Calculated properties

r²SCAN+D4 gives (C4H8S2)(Br2) in C2/m a formation energy of -0.12 eV per atom.

r2SCAN meta-GGA predicts that CaPtC2N2 in R-3m has a volume of 16.6 Å³ per atom.

HSE06+D3 predicts that Sc2BiCsSe6 in Cm has a formation energy of -1.32 eV per atom.

r²SCAN+rVV10 gives BPS3 in P2_12_12_1 a formation energy of -0.32 eV per atom.

r²SCAN+rVV10 predicts that Tl2BrCl in Fd-3m has a density of 6.40 g/cm³ and a cohesive energy of 2.92 eV/atom.

r²SCAN+D4 gives Se8IBr in P1 a formation energy of 0.00 eV per atom.

r2SCAN meta-GGA predicts that sodium hydrogen selenide (NaHSe) in Ama2 has a density of 2.59 g/cm³, an energy above competing phases of 8 meV/atom and a cohesive energy of 2.68 eV/atom.

optB86b-vdW gives SnAcAlBr8 in I-4 a magnetic moment of 0.00 μB per atom.

r2SCAN meta-GGA predicts that AlKSiS4 in I-4 has a magnetic moment of 0.00 μB per atom.

r2SCAN meta-GGA gives TcHfP in P-62m a density of 11.26 g/cm³, an energy above competing phases of -159 meV/atom, a cohesive energy of 6.46 eV/atom and a states at Fermi level of 0.50 per eV per atom.

In experiments on AgBr (Fm-3m), the volume is 24.04 Å³/atom (diffraction). r²SCAN+rVV10 predicts that bromargyrite (silver(I) bromide) has a volume of 23.6 Å³ per atom.

HSEsol predicts that AlTlSi2Te6 in P1 has a computed band gap of 2.00 eV.

r²SCAN+rVV10 predicts that β-K2SO4-type rubidium molybdate has a computed band gap of 5.03 eV.

HSEsol predicts that AuCuRb2Br6 in I4/mmm has a computed band gap of 1.18 eV.

r2SCAN meta-GGA predicts that In4Au5Pt in P3m1 (treated as non-magnetic) has a density of 13.11 g/cm³, a cohesive energy of 3.51 eV/atom and a states at Fermi level of 0.29 per eV per atom.

r²SCAN+U gives indium manganite (MnInO3) in Cc a magnetic moment of 0.80 μB per atom.

r²SCAN+D4 predicts that LuOHCl2 in P-1 has a volume of 20.4 Å³ per atom.

r²SCAN+rVV10 predicts that TiCoPdAl in F-43m has a volume of 13.8 Å³ per atom.

Measurements on Co2SiO4 (Imma) find a density of 5.044 g/cm³ (β, wadsleyite type, X-ray density). r²SCAN+U predicts that Co2SiO4 in Imma has a density of 5.03 g/cm³ and an energy above competing phases of 23 meV/atom.

r2SCAN meta-GGA gives niobium monocarbide (NbC) in P-6m2 a magnetic moment of 0.29 μB per atom.

r2SCAN meta-GGA gives HgRbCl3 in Pm-3m a formation energy of -1.37 eV per atom.

r2SCAN meta-GGA gives NiC2N2 in Fmm2 a volume of 16.3 Å³ per atom.

As measured, CdGa2Se4 (I-4) has a smallest direct gap of 2.43 eV (optical absorption). HSE06 hybrid DFT gives defect chalcopyrite cadmium gallium selenide a computed least direct gap of 2.44 eV.

r2SCAN meta-GGA gives Be4KSbO7 in F-43m a volume of 8.9 Å³ per atom.